Formula	Symmetry	Case	Method	Remark	Result	expt.
trigonal ZnSrO$_{2}$	No. 152	-	rigid-ion Morse (force field)	-	atomic volume 15.5 A^3/atom	ZnSrO2 (Pnma): volume 13.90 Å³/atom (diffraction)
Na2InGaS4	I-42m	-	PET-MAD-S 1.6 (machine-learned potential)	-	atomic volume 24.8 A^3/atom	-
tetragonal TaZrSi	No. 139	-	HSEsol	-	atomic volume 17.7 A^3/atom	-
tetragonal Ca$_{5}$OSe$_{4}$	No. 119	fixed Cd$_{5}$OSe$_{4}$ cell	HSE	-	average nearest-neighbor distance 2.544 Å; mean distance between the Ca site and its first-shell neighbors 2.575 Å	-
hexagonal Cu$_{6}$AgGe	No. 187	-	r²SCAN	-	ΔH$_{f}$ 0.05 eV/atom	-
Cu2NiCo	P4/mmm	-	r²SCAN	-	length of lattice vector a 3.467 Å; length of lattice vector c 3.742 Å; mass density 9.034 g/cm^3; average nearest-neighbor distance 2.452 Å	-
Sc6AlGaSi4	C2/m	-	r²SCAN	-	ΔH$_{f}$ -0.75 eV/atom	-
rhombohedral HgCd$_{4}$STe$_{4}$	No. 160	-	r²SCAN	-	orientationally averaged effective hole mass (harmonic average) 0.122 m_e	-
orthorhombic AlGaAsSb	No. 25	biaxial ε$_{∥}$ = -1.5%, (001) plane	PET-OMAD-S (machine-learned potential)	-	E(ε) − E(0) 3.055 meV/atom; mean biaxial stress (tension positive) -1.278 GPa	-
orthorhombic InCsBr$_{3}$	No. 44	biaxial ε$_{∥}$ = -1.5%, (001) plane	r2SCANh	-	calculated minimum direct band gap 3.676 eV	-
tetragonal Ag$_{2}$BaO$_{2}$	No. 141	-	Hartree-Fock	without LO-TO splitting	highest-frequency Γ mode without LO–TO splitting 497 cm⁻¹	-
rhombohedral InLiNa$_{2}$Br$_{6}$	No. 146	-	r²SCAN	-	static dielectric constant 6.9	-